Compound & Space group & System & Functional & Remark & Result & experimental value \\
\hline
indium gallium aluminum phosphide (InGa2Al3P6) & No. 146 & lattice parameters set to InGa2Al3As6 values & r²SCAN & - & elastic constant C33 128.4 GPa; elastic constant C44 38.82 GPa; Poisson's ratio (Hill average) 0.157; longitudinal speed of sound in a polycrystal 6.045 km/s; transverse speed of sound in a polycrystal 3.857 km/s; elastic Debye temperature 439.5 K & - \\
Sc3TeS2 & No. 164 & 1 GPa & r2SCAN+D3(BJ) & - & volume 21.9 Å³/atom & - \\
intermetallic VMnNi2 & No. 139 & - & r²SCAN & doubtful & density of states within about 0.2 eV of the Fermi level 0.570 states/eV per atom; mean Fermi velocity 3.805 10⁵ m/s; spin polarisation near the Fermi level -43.43 %; shear modulus (Hill average) 94.63 GPa; Young's modulus (Hill average) 239.4 GPa; elastic constant C11 217.3 GPa & - \\
C8H8N2O2 & No. 15 & 3 GPa & r2SCAN+D3(BJ) & without LO-TO splitting & top optical phonon 3236 cm-1 & - \\
Mg5Ag3 & Cmmm & - & LDA & - & density of states within about 0.2 eV of the Fermi level 0.282 states/eV per atom & - \\
intermetallic MnCu4Hg5 & No. 123 & +2.4% biaxial strain in (001), no Poisson relaxation & r²SCAN & - & mean distance to the nearest neighbour 2.822 Å; shortest distance from Hg to its first shell of neighbours 2.804 Å; longest distance from Hg to its first shell of neighbours 3.728 Å & - \\
HfTiAsSb & P3m1 & P3m1 order with 38% unlike pairs & r²SCAN & - & density of states within about 0.4 eV of the Fermi level 0.476 states/eV per atom; energy relative to the P63mc order -107.0 meV/atom & - \\
ordered Sb4Se0.5S2.5 & No. 12 & - & rev-vdW-DF2 & - & volume 26.4 Å³/atom & - \\
intermetallic Y3Pd2In3 & No. 189 & -0.8% isotropic strain within the (0001) plane & r²SCAN & - & strain normal to the (0001) plane 0.902 % & - \\
calcium nickel arsenide (Ca2Ni3As) & No. 166 & under +2.4% shear between [0001] and [11-20] & PBEsol & - & density of states within about 0.2 eV of the Fermi level 0.551 states/eV per atom; energy relative to the unstrained cell 1.000 meV/atom; shear stress 0.851 GPa & - \\
intermetallic BaZn2 & No. 15 & - & HSEsol & - & density of states within about 0.4 eV of the Fermi level 0.535 states/eV per atom & - \\
SnCdGe2As4 & P1 & - & LDA & - & density of states within about 0.4 eV of the Fermi level 0.227 states/eV per atom & - \\
vanadium ruthenium germanide (V5RuGe2) & No. 115 & - & r²SCAN & - & energy of formation -0.48 eV/atom & - \\
SnSeS & No. 10 & - & HSE06 & - & density of states within about 0.2 eV of the Fermi level 0.056 states/eV per atom & - \\
SrTaNO2 & Pmc21 & +2% uniaxial strain along [010], other dimensions held & r²SCAN & doubtful & hole mass (harmonic mean over directions) 0.704 m_e & - \\
sodium antimonide (NaSb) & No. 14 & - & revTPSS & doubtful: it includes the strain energy of another functional's geometry & energy of formation -0.37 eV/atom & formation enthalpy = -62.75 kJ/mol (298.15 K, National Bureau of Standards selected value) \\